Q: What does DFT (r2SCAN) give for HfFeH3 in Cmcm, no. 63?
A: The shear modulus is 94 GPa and the Young's modulus is 236 GPa.

Task: estimate the PBE+U result for La2CoO4 in I4/mmm, no. 139.
Answer: formation energy -2.97 eV/atom

Experiment gives CaB2O4 (Pccn) a volume of 10.35 Å³/atom (diffraction).
Q: What does DFT (r2SCAN) give for calcium metaborate in I-4, no. 82?
A: The volume is 9.4 Å³/atom.

Q: What does r2SCAN+rVV10 give for GdH2Br in R-3m, no. 166?
A: The net magnetic moment is 0.00 μB/atom.

Q: What does DFT-PBE give for SmIr4B4 in P42/n, no. 86?
A: The volume is 13.0 Å³/atom.

Q: What does HSEsol give for CsCdIn3P4 in Cm, no. 8?
A: The theoretical band gap is 1.13 eV.

Task: estimate the DFT (r2SCAN) result for ThSiTe in I4/mmm, no. 139.
Answer: theoretical band gap 0.00 eV

Q: What does r2SCAN+U give for Cr2VO7 in P-1 (remark: the magnetic order is undecided)?
A: The largest atomic moment is 2.30 μB, the magnetisation is 0.00 T and the lead of parallel spins over the best other order is -10 meV per magnetic atom.

Task: estimate the hybrid DFT (HSE06) result for LiScHfO4 in I-4m2, no. 119.
Answer: formation energy -3.32 eV/atom

As measured, TlBiS2 (R-3m) has a band gap of 0.4 eV.
Task: estimate the hybrid DFT (HSE06) result for thallium bismuth sulfide in R-3m, no. 166.
Answer: theoretical least direct gap 0.79 eV

Q: What does r2SCAN+rVV10 give for LiNiF3 in P1, no. 1?
A: The density is 4.11 g/cm³ and the energy above competing phases is 19 meV/atom.

Measurements on SrFe0.5Co0.5O3 (alloy, Pm-3m) find a saturation moment per atom of 0.604 μB.
Q: What does DFT (r2SCAN) give for Sr2CoFeO6 in P4/mmm, no. 123?
A: The net magnetic moment is 0.64 μB/atom.

Task: estimate the hybrid DFT (HSE06) result for VSbO3 in R-3.
Answer: theoretical band gap 2.54 eV

Experiment gives Mn3As2 (C2/m) an ordered moment of 4.48 μB (for Mn, give or take 0.13, the largest of four Mn sites, at 3 K, by neutron diffraction, on a powder) and a saturation moment per atom of 0.1938 μB (magnetometry).
Q: What does DFT (r2SCAN) give for Mn3As2 in P4/nmm, no. 129?
A: The largest atomic moment is 4.01 μB, the magnetisation is 0.00 T, the size of the spin polarisation at Fermi level is 0.0 % and the lead of parallel spins over the best other order is -291 meV per magnetic atom.

Q: What does DFT (r2SCAN) give for LaMn2Pt3 in P6/mmm, no. 191?
A: The formation energy is -0.85 eV/atom.

Task: estimate the DFT (r2SCAN) result for Rb3NiO2(TeO3) in P-1, no. 2.
Answer: formation energy -1.45 eV/atom

Q: What does DFT (r2SCAN) give for Pb2SnF6 in Cm, no. 8?
A: The density is 6.93 g/cm³ and the cohesive energy is 4.04 eV/atom.

Task: estimate the r2SCAN+rVV10 result for Rb2CuInCl6 in I4/mmm.
Answer: density 3.69 g/cm³, energy above competing phases 21 meV/atom and cohesive energy 3.30 eV/atom

Task: estimate the r2SCAN+rVV10 result for Rb2Be5F12 in C222, no. 21.
Answer: formation energy -3.39 eV/atom

Q: What does DFT (r2SCAN) give for AlTiO3 in R32, no. 155 (remark: the magnetic order is undecided)?
A: The largest atomic moment is 0.64 μB and the magnetisation is 0.00 T.

Experimentally, SbTeI (orthorhombic) has a density of 5.96 g/cm³ (X-ray density).
Task: estimate the r2SCAN+rVV10 result for SbTeI in P3m1.
Answer: density 5.72 g/cm³, energy above competing phases -27 meV/atom and cohesive energy 2.51 eV/atom

Task: estimate the r2SCAN+rVV10 result for K2Ra2V3F12 in R-3m, no. 166 (remark: the magnetic order is undecided).
Answer: largest atomic moment 2.22 μB, magnetisation 0.13 T and lead of parallel spins over the best other order -33 meV per magnetic atom

Task: estimate the PBE+U result for CaCoMnO5 in P-1, no. 2.
Answer: net magnetic moment 0.00 μB/atom

Task: estimate the DFT-PBE result for LiCaGe2 in Pnma, no. 62.
Answer: net magnetic moment 0.00 μB/atom

Task: estimate the DFT (r2SCAN) result for KLi6AsSe2 in R-3m, no. 166.
Answer: density 2.87 g/cm³, energy above competing phases 39 meV/atom and cohesive energy 2.97 eV/atom

Task: estimate the HSEsol result for ordered K1.5Na0.5S in Ibam, no. 72.
Answer: theoretical least direct gap 2.98 eV and density 1.73 g/cm³

Q: What does DFT (r2SCAN) give for EuAu4Cd2 in I4/mmm, no. 139?
A: The largest atomic moment is 6.79 μB, the magnetisation is 0.57 T, the size of the spin polarisation at Fermi level is 31 % and the lead of parallel spins over the best other order is 6 meV per magnetic atom.

Q: What does r2SCAN+U give for Fe2GeO5 in I41/amd, no. 141?
A: The net magnetic moment is 0.00 μB/atom.

Q: What does DFT (r2SCAN) give for Ni2VSn in I4/mmm, no. 139?
A: The largest atomic moment is 1.59 μB, the magnetisation is 0.00 T, the size of the spin polarisation at Fermi level is 0.0 % and the lead of parallel spins over the best other order is -52 meV per magnetic atom.

Task: estimate the DFT (r2SCAN) result for Tl5Mo6Te8 in Pm, no. 6.
Answer: theoretical band gap 0.00 eV

As measured, CdSnO3 (perovskite type, Pnma) has a density of 7.615 g/cm³ (X-ray cell volume).
Q: What does DFT (r2SCAN) give for ilmenite cadmium metastannate?
A: The density is 7.13 g/cm³, the energy above competing phases is 1 meV/atom and the cohesive energy is 4.21 eV/atom.

Task: estimate the DFT (r2SCAN) result for HfFe2P2 in I4/mmm, no. 139.
Answer: net magnetic moment 0.00 μB/atom